Calculated properties

In4P3As [Amm2] by r²SCAN (remark: doubtful) -> mean electronic relative permittivity 10.42, long-wavelength refractive index (mean over directions) 3.229
thortveitite-type Zn2V2O7, at 1.5 GPa by CHGNet 0.3.0+D3(BJ) (machine-learned potential) -> volume 12.1 Å³/atom; vs experimental value: Zn2V2O7 (C2/m) at ambient pressure: volume 12.71 Å³/atom (diffraction)
bcc Fe by MEAM (force field) -> shear modulus (Hill average) 86.21 GPa, Young's modulus (Hill average) 221.9 GPa, elastic constant C11 242.3 GPa, elastic constant C12 139.0 GPa, elastic constant C44 121.5 GPa, Poisson's ratio (Hill average) 0.287; vs experimental value: shear modulus 80 GPa (99.9+% purity), Young's modulus 205 GPa (polycrystal, mean of compiled measurements), C11 241 GPa (α, 298 K), C12 141 GPa (α, single crystal), C44 116 GPa (α (ferrite), single crystal), Poisson's ratio 0.28 (α, bcc)
RuCoNiGe6 [P3m1] by MACE-MPA-0 (machine-learned potential) -> lowest optical phonon at the zone centre (negative if imaginary) 53.44 cm⁻¹
FeCoNi2 [R-3m], -0.5% biaxial strain parallel to (0001) by GGA-PBEsol -> density of states within about 0.2 eV of the Fermi level 1.005 states/eV per atom, mean Fermi velocity 3.181 10⁵ m/s, spin polarisation near the Fermi level -63.68 %, largest spin moment on one atom 2.424 μB, energy relative to the unstrained cell 1.024 meV/atom, mean in-plane stress, positive in tension -2.466 GPa
Sr2WO5 [Pnma], +2% biaxial strain parallel to (001) by GGA-PBE -> calculated smallest direct gap 2.897 eV; vs experimental value: unstrained Sr2WO5 (Pna21): band gap 4.0 eV (powder, UV-vis diffuse reflectance)
Ti2NbN3 [Immm], +2.25% biaxial strain parallel to (001) by WC -> calculated band gap 0.00 eV
monoclinic GaAlO3, -2% biaxial strain parallel to (001) by vdW-DF2 -> mean electron mass 0.34 m_e